DFT results

| compound | symmetry | case | method | remark | result | measured |
|---|---|---|---|---|---|---|
| Sn4FeAl2O | P-3m1 | - | HSE | - | computed bandgap 0.0 eV | - |
| Fe2As2N3Br3 | P1 | - | HSE | doubtful | electron band mass 0.46 m0 | - |
| CoNi3SiGe | P-6m2 | - | PBEsol+DMFT | - | long-time d-shell moment in the paramagnet (maximum over sites) 0.190 Bohr magnetons; maximum short-time (τ = 0) d-shell moment 1.359 Bohr magnetons; quasiparticle mass enhancement 1.384 | - |
| TiW2CrN4 | P3m1 | 4% unlike-species pairs, P3m1 ordering | PET-OMat-S (machine-learned potential) | - | cell volume per atom 10 A^3/atom | - |
| NbCo | Pmma | - | HISS | - | computed bandgap 0.0 eV | - |
| Co6BGe2 | P-62m | - | PET-OMat-S (machine-learned potential) | - | elastic constant C44 114.6 GPa; Poisson's ratio from the Hill-averaged bulk and shear moduli 0.311; longitudinal wave velocity of the polycrystalline aggregate 5.860 km s⁻¹; v_t (polycrystal) 3.068 km s⁻¹; θ_D from elastic constants 461.6 K | - |
| defect chalcopyrite HgIn2Te4 | I-4 | - | GGA-PBEsol | - | directional harmonic mean hole mass ⟨1/m_h*⟩⁻¹ 0.115 m0 | - |
| FeNi | R-3m | - | r²SCAN | - | cell volume per atom 11 A^3/atom | FeNi (P4/mmm): volume = 11.49 Å³/atom (diffraction) |
| Ta4RhSi | I422 | - | DFT-LDA | - | cell volume per atom 16 A^3/atom | - |
| TiV2AlC2 | P63/mmc | - | MS1 | - | D(E) averaged from about 0.4 eV below to about 0.4 eV above E_F 0.399 states/eV per atom | - |
| Sr2Hg2As3 | C2/m | - | GGA-PBEsol | - | cell volume per atom 26 A^3/atom | - |
| marcasite iron disulfide | Pnnm | ε_[010] = +1.2%, uniaxial | optB88-vdW | - | computed bandgap 0.9 eV | - |
| LaMo2Si2C | P4/mmm | - | vdW-DF-cx | doubtful: it includes the strain energy of another functional's geometry | ΔE_f -0.5 eV atom⁻¹ | - |
| Ta6W | R-3 | - | PET-OMAD-S (machine-learned potential) | without LO-TO splitting | highest-frequency Γ mode without LO–TO splitting 158 cm-1 | - |
| C4H9NO2Se | P-1 | +0.5% uniaxial strain along [010] | r2SCAN+D3(BJ) | - | first-shell Se bond distance (max.) 1.467 Å; ⟨ε_⊥⟩ -0.124 % | - |
| MnIr4Ge6 | I-42m | - | r²SCAN | not the ground state | elastic constant C13 109.4 GPa; elastic constant C33 287.9 GPa; elastic constant C44 80.42 GPa; maximum spin magnetic moment on a single atom 4.545 Bohr magnetons; Poisson's ratio from the Hill-averaged bulk and shear moduli 0.305; longitudinal wave velocity of the polycrystalline aggregate 4.941 km s⁻¹ | - |
| C6H14N8NiO2 | P21/c | at 8 GPa | HSE | - | computed bandgap 2.7 eV | - |
| Sc4PdNi3 | R-3m | - | SOGGA | - | ΔE_f -0.6 eV atom⁻¹ | - |
| Co3AlCu2 | Amm2 | - | MACE-MPA-0 (machine-learned potential) | - | ΔE_f -0.1 eV atom⁻¹ | - |
| Hf4MoS8Te2 | P3m1 | - | rVV10 | - | density 6.250 g/cm³; average nearest-neighbour interatomic distance 2.588 Å; length of lattice vector a 3.653 Å; c lattice constant 30.38 Å; average nearest-neighbor distance at the 3-coordinate Mo site 2.465 Å | - |
| Pt2AlSi | P21/m | - | r²SCAN | - | ΔE_f -0.9 eV atom⁻¹ | - |
| C18H10O4 | P-1 | - | r2SCAN+D3(BJ) | - | length of lattice vector a 6.861 Å; unit-cell parameter b 7.007 Å; c lattice constant 7.606 Å; density 1.544 g/cm³; average nearest-neighbour interatomic distance 1.172 Å | - |
| ScTiRh2 | P4/mmm | - | vdW-DF-cx | - | D(E) averaged from about 0.2 eV below to about 0.2 eV above E_F 0.720 states/eV per atom; average v_F 3.417 10⁵ m/s | - |
| C15H15N3O2 | P-1 | at 2 GPa | r2SCAN+D3(BJ) | - | computed bandgap 1.3 eV | - |
| CaAuAs | P-6m2 | - | r²SCAN | - | compression modulus 69 GPa | - |
| CdTe | P-3m1 | - | TASK | - | directional harmonic mean hole mass ⟨1/m_h*⟩⁻¹ 0.685 m0 | CdTe (F-43m): hole mass = 0.72 mₑ (of the heavy hole) |
| Y5Sn3N8 | R-3m | - | PET-MAD-S 1.6 (machine-learned potential) | - | lowest zone-center optical phonon frequency (negative if imaginary) -26.47 cm-1 | - |
| Ag4WO5 | I4/m | (001) in-plane biaxial strain of -2% | GAM | - | computed bandgap 0.3 eV | - |
| Cu2ZnVS4 | I-42m | - | GGA-PBEsol | doubtful: it relaxed to a cell whose proportions differ from the given one's by over 8% | total magnetic moment per atom 0.1 Bohr magnetons per atom | - |
| V3Cr3Ge2 | R32 | - | OFR2 | - | D(E) averaged from about 0.2 eV below to about 0.2 eV above E_F 0.499 states/eV per atom | - |
| PuSi3 | Pm-3m | - | GGA-PBEsol | not the ground state | average v_F 2.077 10⁵ m/s; spin polarization P close to the Fermi level 53.17 %; G_VRH 89.13 GPa; VRH Young's modulus 210.9 GPa; elastic constant C11 222.6 GPa; elastic constant C12 55.27 GPa | - |
| Hf2Co6B | Fm-3m | (001) in-plane biaxial strain of -1.5% | MACE-MPA-0 (machine-learned potential) | - | cell volume per atom 12 A^3/atom | - |